First-principles data

tetragonal Ga₅As₂P₃ (I-4m2, no. 119) / rSCAN / calculated band gap 1.6 eV; vs measured: GaAs0.4P0.6 (alloy, F-43m): band gap = 2.1 eV (300 K)
tetragonal Au₃Sn (I4/mmm, no. 139) / HSE06 / D(E) averaged from about 0.2 eV below to about 0.2 eV above EF 0.201 states/eV per atom / mean magnitude of the group velocity on the Fermi surface 11.46 10⁵ m/s